First-principles data

- WCo3 (P63/mmc, no. 194), cell parameters taken from WRu3: DFT-PBE net magnetic moment μ 0.35 μB/atom
- ordered Sn0.25Si0.25Ge0.5 (I-42d, no. 122), +2% strain along [001], no Poisson relaxation: DFT-PBE (remark: without LO-TO splitting) maximum zone-center phonon frequency (no LO-TO splitting) 360 cm⁻¹
- KNi2ZnF7 (Imma): DFT-r2SCAN net magnetic moment μ 0.00 μB/atom
- Nb3VC3Si (P3m1): MACE-MPA-0 (machine-learned potential) volume per atom 12.0 Å^3/atom
- marcasite iron disulfide (Pnnm, no. 58), +1% (001) biaxial strain: DFT (LDA) (remark: doubtful) ε(0) 27.9 [measured: unstrained FeS2 (Pa-3): static permittivity 24.11]
- ZnSeO3 (zinc selenite) (Pbca, no. 61): DFT-PBEsol unit-cell edge length a 6.195 Å, lattice parameter b 11.97 Å, unit cell dimension c 7.251 Å, mass per unit volume 4.751 g cm⁻³, mean NN distance 1.778 Å, shortest bond length from Se to its first coordination sphere 1.713 Å [measured: a = 6.225, b = 11.976, c = 7.188 Å (diffraction, on the paper's own axes); ZnSeO3 (α): density 3.94 g/cm³]
- WMo3 (P2/m), -0.75% biaxial strain in the (001) plane: DFT-PBEsol first-shell Mo bond distance (max.) 2.736 Å, perpendicular strain ε⊥ along the (001) normal 0.683 %
- HgZn7SeTe7 (Pm, no. 6), -2% [001] uniaxial strain: PET-OMat-S (machine-learned potential) volume per atom 29.3 Å^3/atom
- HfTa2N3 (P-3m1): PET-OMat-S (machine-learned potential) volume per atom 11.1 Å^3/atom
- wurtzite GaAs (P63mc): PW91 volume per atom 23.7 Å^3/atom [measured: GaAs (F-43m): volume 22.59 Å³/atom (diffraction)]
- ZrSnS4 (P2/m, no. 10), at p = 2 GPa: DFT-HSE06 calculated VBM–CBM gap 0.26 eV
- YSc3Al2N6 (P-3m1, no. 164): PET-OMAD-S (machine-learned potential) energy difference ΔE with respect to the P3m1 arrangement having 17% dissimilar-atom pairs 4.414 meV atom⁻¹
- wurtzite boron phosphide: PET-OMat-S (machine-learned potential) Hill-averaged shear modulus GH 158.1 GPa, Young's modulus (Voigt–Reuss–Hill average) 355.0 GPa, single-crystal elastic constant C11 381.2 GPa, single-crystal elastic constant C12 59.65 GPa, single-crystal elastic constant C13 23.62 GPa, single-crystal elastic constant C33 435.2 GPa [measured: BP (F-43m): shear modulus 136 GPa, Young's modulus 324 GPa]
- PbSnAs2 (R3m, no. 160), -1.6% (0001) biaxial strain: SevenNet-l3i5+D3(BJ) (machine-learned potential) volume per atom 32.6 Å^3/atom
- NbN (Fm-3m): DFT-PBE unit-cell edge length a 4.410 Å, mass per unit volume 8.280 g cm⁻³, mean NN distance 2.205 Å, d_min(Nb–any atom) 2.205 Å [measured: a = 4.39 Å (cubic, 298 K), density 8.47 g/cm³ (δ, cubic, B1 (rock-salt), calculated from X-ray lattice constants)]
- InSbTe3, sheet: DFT-PBE (remark: doubtful) E_vac − E_CBM 4.50 eV